First-principles data

DFT (LDA) run on ordered Mg0.75Zn0.25O (space group R-3m, #166), neutral native O interstitial, 32-atom cell finished: computed widest gap near the Fermi level = 2.778 eV, computed gap between filled and empty levels = 2.778 eV
GLLB-SC run on ordered Ga0.25Al0.75N (space group Pm, #6) finished: computed widest gap near the Fermi level = 5.497 eV, computed gap between filled and empty levels = 5.497 eV [lab value: Ga0.25Al0.75N (alloy, wurtzite, P63mc): band gap = 5.25 eV (film, 300 K, deep-UV photoluminescence)]
DFT-PBE run on YNbO4 (space group P2/c, #13), neutral Y antisite on the Nb site, 24-atom cell finished: computed widest gap near the Fermi level = 3.526 eV, computed gap between filled and empty levels = 0.019 eV [lab value: undoped YNbO4 (C2/c): optical gap = 4.4 eV (luminescence excitation spectrum)]
HSE06@PBE run on MgH2O2, Cd substituting for Mg in a sheet, 1 in 7 finished: computed widest gap near the Fermi level = 4.560 eV, computed gap between filled and empty levels = 4.560 eV